Computed values

1. RbIn3 in P4/mmm: r2SCAN shear modulus of elasticity 8 GPa, E 20.9 GPa
2. Ga3WN5 in Cmc21: r2SCAN E_f -0.49 eV/atom
3. Ba2Fe3O7 in R3m: r2SCAN K_0 41 GPa
4. SrC3 in Immm: r2SCAN+rVV10 atomic volume 13.8 Å³/atom
5. Li2AcV2O6 in Pmma: r2SCAN E_f -2.80 eV/atom
6. Ge2MoS7 in Pc: r2SCAN+rVV10 density 3.42 g/cm^3, decomposition energy ΔE_d (compound minus competing phases) 35 meV atom⁻¹, cohesive energy 4.07 eV/atom
7. BaMgTe2 in I-42d: HSE06 theoretical band gap 2.58 eV
8. Ag2HfSiO5 in P21/c: r2SCAN E_f -2.27 eV/atom
9. KBi2ScTiOs2O12 in P1: HSE06 largest atomic magnetic moment 1.34 μ_B, magnetisation μ_0M 0.00 T, energy gain of the FM state over the most stable alternative spin configuration -47.2 meV per magnetic atom
10. TcMn2B in Pnma: r2SCAN largest atomic magnetic moment 2.76 μ_B, magnetisation μ_0M 0.00 T, magnitude of the spin polarization at the Fermi level 0.00 %, energy gain of the FM state over the most stable alternative spin configuration -264 meV per magnetic atom
11. ThMnSiH in P4/nmm: r2SCAN density 8.26 g/cm^3, decomposition energy ΔE_d (compound minus competing phases) -19 meV atom⁻¹, cohesive energy 4.67 eV/atom, density of states at the Fermi level 0.27 per eV per atom
12. Co4Ga3 in I4/mmm: r2SCAN E_f -0.13 eV/atom
13. ZnTi2GeS6 in Pm: r2SCAN+rVV10 density 3.53 g/cm^3, decomposition energy ΔE_d (compound minus competing phases) 52 meV atom⁻¹, cohesive energy 4.52 eV/atom, density of states at the Fermi level 0.16 per eV per atom
14. Ni2Bi in Pnma: r2SCAN+rVV10 density 11.91 g/cm^3, decomposition energy ΔE_d (compound minus competing phases) 227 meV atom⁻¹, cohesive energy 3.90 eV/atom, density of states at the Fermi level 0.71 per eV per atom
15. MnFeGa in P63/mmc: r2SCAN largest atomic magnetic moment 3.49 μ_B, magnetisation μ_0M 1.75 T, magnitude of the spin polarization at the Fermi level 70 %, energy gain of the FM state over the most stable alternative spin configuration 29.3 meV per magnetic atom
16. alpha-stannous selenide: r2SCAN atomic volume 28.3 Å³/atom; vs experiment: SnSe (Fm-3m): volume 27.27 Å³/atom (diffraction)
17. K2NaLiNb4O8 in P-3m1: HSE06 theoretical band gap 2.23 eV
18. FeInO2F2 in I41md: HSE06 mean AM spin splitting at the HSE06 level 0.069 eV
19. CuCoScF7 in P21/c: r2SCAN+U density 4.05 g/cm^3, decomposition energy ΔE_d (compound minus competing phases) 24 meV atom⁻¹
20. SrLa2CoO6 in P21/c: r2SCAN+U (remark: the magnetic order is undecided) largest atomic magnetic moment 1.07 μ_B, magnetisation μ_0M 0.08 T, energy gain of the FM state over the most stable alternative spin configuration 0.0 meV per magnetic atom
21. Mn2Zn3Sb4 in P-3m1: r2SCAN+rVV10 magnetization M 0.92 μ_B/atom
22. Zr3P6O17F8 in P21/m: HSE06 theoretical smallest direct gap 6.06 eV
23. PdNbO4 in P21/c: r2SCAN largest atomic magnetic moment 0.57 μ_B, magnetisation μ_0M 0.00 T
24. Be13Si3B6C2 in P-4m2, (118) slab: r2SCAN electron work function 4.75 eV
25. lutetium oxide chloride in P4/nmm: G0W0 with spin-orbit coupling theoretical band gap 7.17 eV
26. Na3LaOs2Si2O12 in C2: HSE06 largest atomic magnetic moment 1.42 μ_B, magnetisation μ_0M 0.00 T, energy gain of the FM state over the most stable alternative spin configuration -12 meV per magnetic atom
27. RhZn3Sb3 in Cmcm: r2SCAN+rVV10 magnetization M 0.00 μ_B/atom
28. Be2GaAl5Si2N10 in P21, (101) slab: r2SCAN valence band maximum below the vacuum level 5.45 eV
29. CaZn2O3 in P3m1: r2SCAN E_f -2.12 eV/atom
30. Ni9Ge in P4/m: PBEsol E_f -0.11 eV/atom
31. zinc titanium nitride in R-3m, (10-14) slab: r2SCAN E_surf 1.01 J/m2
32. ScHg2Sn in Cmcm, (001) surface: r2SCAN+rVV10 E_surf 0.77 J/m2